First-principles data

- CuFeAs₂O₆ in R3: DFT-PBEsol formation enthalpy -1.02 eV atom⁻¹
- PtHfGe in Pnma, silicon dopant on a germanium site, 1 in 8: DFT-r2SCAN cell parameter a 6.615 Å, b-axis lattice constant 3.948 Å, length of lattice vector c 7.645 Å, average distance from the dopant site to its 9 nearest neighbors 2.648 Å, relative variation of the volume per atom -0.526 %
- Sn₂IrRhCa in P4/nmm: MACE-MPA-0 (machine-learned potential) (remark: without LO-TO splitting) maximum zone-center phonon frequency (no LO-TO splitting) 198 1/cm
- AgGa3As2Se2 in P-4m2, Hg substituting for Ag, 1 in 4: PET-OMAD-S (machine-learned potential) substitution energy E_sub 0.18 eV
- SnIn₂Pd₂RhY₃ in Cm, neutral rhodium-on-palladium antisite, 27-atom cell, from the pure elements: DFT-HSE06 (remark: doubtful: it includes the strain energy of another functional's geometry) formation energy E_f 0.16 eV
- MoTiCN in P3̄m1, tin dopant on a titanium site (next to 6 N), 1 in 8: DFT-PBEsol substitution energy E_sub 5.92 eV
- LaTl5Te4 in C2/m, (010) surface, 6.9 Å film: N12 E_vac − E_VBM 3.95 eV
- Mo₂Se₃Te in P6̄m2, chlorine dopant on a tellurium site, 1 in 6: HSE06+D3(BJ) calculated max. energy gap near EF 0.810 eV, calculated ε(lowest unoccupied) − ε(highest occupied) 0.000 eV, highest spin magnetic moment among all atomic sites 0.185 μB; vs measured: Mo2Se3Te (alloy, P63/mmc): optical gap = 1.42 eV (1 layer, photoluminescence peak)
- NiCo₃Ir₄Zr₄Hf₄ in P4̄3m: DFT-HSE06 (remark: not the ground state) cell volume per atom 17.2 Å³ per atom
- InMg₂Ba₆ in Fmmm, (100) slab, 12.1 Å film: DFT-r2SCAN mean nearest-neighbor separation 3.606 Å, slab thickness d between the centres of the outermost atoms 9.341 Å, shortest nearest-neighbor distance 3.525 Å
- CdK₂SbH in P2₁/m: vdW-DF2 calculated minimum vertical band gap 0.759 eV
- MoTa₄, (001)-oriented film, about 8 Å thick ({100} on the underlying cubic axes), with Nb for the outermost Ta: DFT-r2SCAN N(E) within ~0.2 eV of EF 1.127 states/eV per atom
- Cu₂Ni₂Ru in R3̄m, (101̄1) slab, 6.6 Å film: DFT-r2SCAN mean nearest-neighbor separation 2.448 Å, slab thickness d between the centres of the outermost atoms 5.920 Å, shortest nearest-neighbor distance 2.422 Å
- Cu₆Pd₆Y in C2/m, gold dopant on a palladium site (site 3 of 3), 1 in 12: DFT-HSE06 N(E) within ~0.4 eV of EF 0.249 states/eV per atom
- scandium arsenide (ScAs), (001)-oriented film, about 14 Å thick, with Lu for the outermost Sc: DFT (LDA) N(E) within ~0.2 eV of EF 0.143 states/eV per atom
- Ga₃InP₄ in Amm2, nitrogen dopant on a phosphorus site (next to 4 Ga), 1 in 16: MACE-MPA-0 (machine-learned potential) substitution energy E_sub 1.37 eV
- Sn₂InPd₂Au in P3̄m1: PET-MAD-S 1.6 (machine-learned potential) elastic stiffness constant C44 2.30 GPa, Voigt-Reuss-Hill Poisson ratio ν_VRH 0.445
- AuAgRuO₅ in Imm2: PBEsol+DMFT calculated energy band gap 0.49 eV
- CaSr₉Si₆ in C2/m: DFT-r2SCAN cell parameter a 11.34 Å, b-axis lattice constant 15.85 Å, length of lattice vector c 8.022 Å
- HgCd₇S₄Se₄ in P1, neutral missing cadmium atom (site 2 of 7), 32-atom cell, from the pure elements: rev-vdW-DF2 (remark: doubtful: it includes the strain energy of another functional's geometry) formation energy E_f 3.51 eV
- BeAg2SnTe4 in I-42m: SOGGA (remark: doubtful: it includes the strain energy of another functional's geometry) formation enthalpy -0.07 eV atom⁻¹
- FrCdI3 in C2/m, (110) surface, 17.4 Å film: DFT-PBEsol E_vac − E_VBM 5.94 eV
- Pd₇Pt₃ in P1̄, silver dopant on a palladium site (site 1 of 4), 1 in 21: PET-OMat-S (machine-learned potential) substitution energy E_sub 0.10 eV
- beta-vanadium(V) oxide, lithium dopant on a vanadium site (4-fold site), 1 in 8: HSE06+D3(BJ) calculated ε(lowest unoccupied) − ε(highest occupied) 1.006 eV, net magnetic moment of the simulation cell (spin only) 4 μB, highest spin magnetic moment among all atomic sites 1.227 μB
- CdAuRbS₂ in Pcca, (001) slab, 7.0 Å film: vdW-DF3-opt1 calculated energy band gap 1.98 eV; vs measured: bulk CdAuRbS2 (orthorhombic): band gap = 2.81 eV
- Zr₄AsN₂S in P6̄m2, neutral missing zirconium atom (site 1 of 2), 32-atom cell: DFT-PBEsol N(E) within ~0.4 eV of EF 0.278 states/eV per atom
- stannite InZn₂CuS₄ in I4̄2m, (100) slab, 8.1 Å film: DFT (LDA) calculated minimum vertical band gap 1.438 eV
- WNb₈ in I4/mmm: DFT-PBEsol N(E) within ~0.2 eV of EF 1.274 states/eV per atom, G_VRH 30.41 GPa, VRH-averaged elastic modulus E 86.66 GPa, elastic stiffness constant C11 277.1 GPa, elastic stiffness constant C12 148.4 GPa, elastic stiffness constant C13 151.6 GPa
- Sn5Si3Ge8 in Pm: optB88-vdW bulk elastic modulus 48 GPa
- CrP2 in C2/m, (100) surface, 10.6 Å film: DFT-PBEsol N(E) within ~0.2 eV of EF 0.467 states/eV per atom
- YIr3B2 in P6/mmm: PET-OMat-S (machine-learned potential) cell volume per atom 13.6 Å³ per atom; vs measured: YIr3B2 (C2/m): volume = 13.18 Å³/atom (diffraction)
- ZnAg₄Mg₂Ba in R3̄m: DFT-r2SCAN N(E) within ~0.2 eV of EF 0.430 states/eV per atom